First-principles data

- orthorhombic AuSbS in Pmn2₁: r2SCAN (remark: doubtful: it relaxed to a cell whose proportions differ from the given one's by over 8%) lowest optical phonon at the zone centre (negative if imaginary) 12.37 cm⁻¹
- BaTe in Pm-3m, -0.5% biaxial strain in the (001) plane: vdW-DF-cx volume 36.7 Å³/atom [expt.: unstrained BaTe (Fm-3m): volume 42.62 Å³/atom (diffraction)]
- tetragonal Li₅CuO₂Te in P4/mmm: PBEsol shear modulus (Hill average) 21.80 GPa, Young's modulus (Hill average) 56.85 GPa, elastic constant C11 85.16 GPa, elastic constant C12 18.71 GPa, elastic constant C13 37.57 GPa
- triclinic Ag₂LiInBr₂Cl₄ in P1: r2SCAN static dielectric constant 8.6
- orthorhombic CuIrNi₂Al₄ in Pmm2: PBEsol resistivity at 300 K 12.9 μΩ cm
- hexagonal Cs₂NaP in P6₃/mmc: rSCAN formation energy -0.31 eV/atom
- Sc3In2N5 in I4/mmm: r2SCAN formation energy -1.27 eV/atom
- tetragonal Ga₄NPSbAs in I-4: M06-SX computed band gap 1.66 eV
- trigonal FrCsAg₂Te₂ in P-3m1: r2SCAN lowest optical phonon at the zone centre (negative if imaginary) 34.28 cm⁻¹
- orthorhombic YCuSnSe₃ in Ama2: r2SCAN mean electronic relative permittivity 9.290, long-wavelength refractive index (mean over directions) 3.048
- In4AlP4As in Imm2: r2SCAN volume 25.1 Å³/atom
- monoclinic Sr₂MgAlIn₂ in Cm, ε = +2.25% along [010], all other strain components zero: r2SCAN density of states within about 0.2 eV of the Fermi level 0.387 states/eV per atom, energy relative to the unstrained cell 3.678 meV/atom, uniaxial stress, positive in tension 1.716 GPa
- laitakarite (Bi₄Se₃), under biaxial strain of +1% in the (0001) plane: GFN1-xTB (tight binding) volume 27.6 Å³/atom [expt.: unstrained Bi4Se3 (R-3m): volume 30.08 Å³/atom (diffraction)]
- Pt2AuCu in P4mm: PBEsol resistivity at 300 K 8.3 μΩ cm
- CuPt-ordered InAlP₂ in R3m, under 3 GPa pressure: HSE06 computed smallest direct gap 2.652 eV [expt.: Al0.5In0.5P (alloy, F-43m): smallest direct gap 2.69 eV (film, 5 K)]
- ZrCuIn in P63mc: SevenNet-l3i5 (machine-learned potential) (remark: doubtful: it relaxed to a cell whose proportions differ from the given one's by over 8%) volume 19.0 Å³/atom
- zinc blende GaN: revPBE0 computed band gap 3.73 eV [expt.: band gap 3.23 eV (zincblende, 298 K)]
- trigonal Co₂ZnGe₂ in P-3m1: r2SCAN formation energy -0.02 eV/atom
- hexagonal WSi₂ in P6₂22, ε_[11-20] = -0.8%, uniaxial: PBEsol energy relative to the unstrained cell 1.095 meV/atom, uniaxial stress, positive in tension -3.312 GPa
- monoclinic InSnBr₃ in C2/m: PET-MAD-S 1.6 (machine-learned potential) volume 36.4 Å³/atom
- ZrRuPtZn in Pmmm: SevenNet-l3i5 (machine-learned potential) shear modulus (Hill average) 48.45 GPa, Young's modulus (Hill average) 134.0 GPa, Poisson's ratio (Hill average) 0.383, longitudinal speed of sound in a polycrystal 4.697 km/s, transverse speed of sound in a polycrystal 2.046 km/s, elastic Debye temperature 271.7 K
- monoclinic RbKCaSnO₄ in P2/m, (001) biaxial strain, ε∥ = +3%, ε⊥ = 0: HISS computed band gap 4.32 eV
- rhombohedral RbYSe₂ in R3m: SCAN0 computed smallest direct gap 4.505 eV
- tetragonal RbYF₄ in P4/mmm: LDA computed band gap 6.08 eV